{"formula": "trigonal Ga₃AlN₄", "sg": "P3m1, #156", "case": "+1% uniaxial strain along [0001]", "xc": "DFT-PBE", "E_strain [meV/atom]": 1.143, "uniaxial stress σ (positive in tension) [GPa]": 3.312}
{"formula": "monoclinic In₄PAs₂Sb", "sg": "Pm, #6", "xc": "DFT (LDA)", "mean atomic volume [A^3/atom]": 28.2}
{"formula": "monoclinic RuNi₃GeSi₃", "sg": "Pm, #6", "xc": "DFT-PBE", "near-Fermi-level density of states (DOS, window half-width ≈ 0.2 eV) [states/eV per atom]": 0.239}
{"formula": "orthorhombic RuIn₂", "sg": "Fddd, #70", "xc": "DFT-PBEsol", "bulk modulus B [GPa]": 133}
{"formula": "monoclinic potassium sulfhydrate", "sg": "P2₁/m, #11", "xc": "DFT (LDA)", "calculated band gap [eV]": 3.04}
{"formula": "Ca2FePO6", "sg": "Cmc21", "xc": "PBE+U", "largest single-site spin moment (m_max) [μ_B]": 4.220}
{"formula": "monoclinic Sc₂BiFeO₆", "sg": "Cm, #8", "case": "+2% biaxial strain in the (001) plane", "xc": "DFT-PBEsol", "largest single-site spin moment (m_max) [μ_B]": 3.827, "E_strain [meV/atom]": 2.914, "average in-plane stress (tensile positive) [GPa]": 1.608}
{"formula": "orthorhombic TaOTe", "sg": "Pmn2₁, #31", "xc": "WC", "near-Fermi-level density of states (DOS, window half-width ≈ 0.2 eV) [states/eV per atom]": 0.602}
{"formula": "tetragonal MgZnO₂", "sg": "P-4m2, #115", "case": "+2.4% biaxial strain in the (001) plane, other dimensions held", "xc": "DFT-PBE", "average electron effective mass [m₀]": 0.25}
{"formula": "SnSi6C7", "sg": "R3m", "case": "at 8 GPa", "xc": "DFT-PBE", "average electron effective mass [m₀]": 0.43}
{"formula": "ScInSe₂Te", "case": "freestanding sheet", "xc": "hybrid DFT (HSE06)", "remark": "doubtful", "ionization potential (IP) [eV]": 6.07}
{"formula": "monoclinic Li₂Na₃Ag₃Se₄", "sg": "Cm, #8", "xc": "RPBE", "hole eff. mass (directional harmonic avg.) [m₀]": 0.426}
{"formula": "monoclinic Co₄GeSi₃", "sg": "P2₁, #4", "xc": "DFT (r2SCAN)", "near-Fermi-level density of states (DOS, window half-width ≈ 0.4 eV) [states/eV per atom]": 0.540}
{"formula": "tetragonal ThCu₂Ge₂", "sg": "P4/nmm, #129", "xc": "DFT (r2SCAN)", "calculated band gap [eV]": 0.00}
{"formula": "tetragonal KNaTa₂O₆", "sg": "P4/mmm, #123", "xc": "SevenNet-0 (machine-learned potential)", "remark": "without LO-TO splitting", "highest Γ-point phonon frequency [cm⁻¹]": 826}
{"formula": "CuFeSe2", "sg": "P-42m", "case": "-3% biaxial strain in the (001) plane", "expt.": "unstrained CuFeSe2 (P-42c): volume = 21.12 Å³/atom (diffraction)", "xc": "DFT-PBEsol", "mean atomic volume [A^3/atom]": 18.4}
{"formula": "monoclinic Ga₃AsP₂O₁₂", "sg": "C2, #5", "case": "+1.6% biaxial strain in the (100) plane", "xc": "DFT-PBEsol", "mean atomic volume [A^3/atom]": 13.5}
{"formula": "hafnium(IV) selenide", "case": "freestanding sheet, -0.8% biaxial strain in its plane", "xc": "DFT-PBEsol", "lowest q = 0 optical phonon frequency ν_opt (minus sign if imaginary) [cm⁻¹]": 95.28}
{"formula": "orthorhombic SnSiO₄", "sg": "Cmmm, #65", "case": "-4.5% biaxial strain in the (100) plane", "xc": "rigid-ion Morse (force field)", "E_strain [meV/atom]": 59.54, "average in-plane stress (tensile positive) [GPa]": -22.48}
{"formula": "monoclinic SnSSe", "sg": "P2/m, #10", "expt.": "SnSSe (alloy, P-3m1): band gap = 1.59 eV (nanostructure, diffuse reflectance)", "xc": "B3PW91", "calculated band gap [eV]": 1.80}
{"formula": "rhombohedral B₂NP", "sg": "R3m, #160", "xc": "RPBE", "remark": "doubtful: the gap is so narrow that the bands may be inverted", "hole eff. mass (directional harmonic avg.) [m₀]": 0.296}
{"formula": "rhombohedral barium carbonate", "sg": "R3m, #160", "expt.": "BaCO3 (Pnma): volume = 15.19 Å³/atom (diffraction)", "xc": "DFT (r2SCAN)", "mean atomic volume [A^3/atom]": 15.2}
{"formula": "tetragonal lead(II) titanate", "case": "+1% biaxial strain in the (001) plane", "xc": "GW (G₀W₀@PBE)", "calculated band gap [eV]": 3.37}
{"formula": "tetragonal In₃GaAl₂Sb₆", "sg": "P-4m2, #115", "xc": "MACE-MPA-0 (machine-learned potential)", "C44 [GPa]": 28.00, "ν_VRH": 0.305, "empirical Vickers hardness estimate [GPa]": 3.092, "longitudinal acoustic velocity (polycrystalline average) [km/s]": 3.798, "shear sound speed (polycrystalline) [km/s]": 2.013, "Θ_D (elastic) [K]": 209.2}